{"compound": "MgVCo2", "space_group": "P4/mmm", "system": "(110) surface, 6.1 Å film", "method": "DFT (PBEsol)", "density of states within about 0.2 eV of the Fermi level [states/eV per atom]": 0.958, "spin polarisation near the Fermi level [%]": 6.12, "largest spin moment on one atom [μB]": 0.381}
{"compound": "VAl12 (001) surface", "space_group": "Im-3", "system": "11.3 Å film", "method": "DFT (PBEsol)", "computed band gap [eV]": 0.0}
{"compound": "PdAg4Sn (100) surface", "space_group": "C2/m", "system": "8.6 Å film", "method": "r2SCAN meta-GGA", "mean distance to the nearest neighbour [Å]": 2.758, "distance between the film's outermost nuclei [Å]": 6.985, "shortest distance between two atoms [Å]": 2.723}
{"compound": "Pt3ZnPbSb", "space_group": "Amm2", "method": "vdW-DF2", "volume [Å³/atom]": 23}
{"compound": "Ag3AsO3", "space_group": "R3c", "method": "DFT (PBEsol)", "computed band gap [eV]": 1.9}
{"compound": "TiAu4Zn3", "space_group": "Cmmm", "method": "r2SCAN meta-GGA", "volume [Å³/atom]": 16}
{"compound": "RbAlC2O6", "space_group": "R-3", "system": "Cd substituting for Al, 1 in 4", "method": "r2SCAN meta-GGA", "net spin moment of the cell [μB]": 1, "largest spin moment on one atom [μB]": 0.061}
{"compound": "PrRh2Si2", "space_group": "I4/mmm", "method": "r2SCAN meta-GGA", "density of states within about 0.2 eV of the Fermi level [states/eV per atom]": 0.568, "spin polarisation near the Fermi level [%]": 28.21, "largest spin moment on one atom [μB]": 2.006, "lab value": "ordered moment 2.99 μB (polycrystal, for Pr, neutron diffraction)"}
{"compound": "Nb3Ru4Al", "space_group": "P4/mmm", "method": "DFT (PBEsol)", "density of states within about 0.2 eV of the Fermi level [states/eV per atom]": 0.756, "shear modulus (Hill average) [GPa]": 87.02, "Young's modulus (Hill average) [GPa]": 233.1, "elastic constant C11 [GPa]": 379.7, "elastic constant C12 [GPa]": 164.3, "elastic constant C13 [GPa]": 191.6}
{"compound": "In4AlP2As3", "space_group": "Cm", "system": "Al_P^× (next to 1 Al and 3 In), 30-atom cell", "method": "r2SCAN meta-GGA", "mean outward shift of the defect site's first shell of neighbours [Å]": 0.076, "largest shift of a host atom [Å]": 0.148}
{"compound": "ordered GaTe0.5Se0.5", "space_group": "P63mc", "system": "ultrathin sheet, 1 layer", "method": "DFT-LDA", "electron effective mass [m_e]": 0.15}
{"compound": "FeCo2Al3 (110) surface", "space_group": "P4/mmm", "system": "6.0 Å film", "method": "DFT (PBEsol)", "mean distance to the nearest neighbour [Å]": 2.392, "distance between the film's outermost nuclei [Å]": 4.270, "shortest distance between two atoms [Å]": 2.333}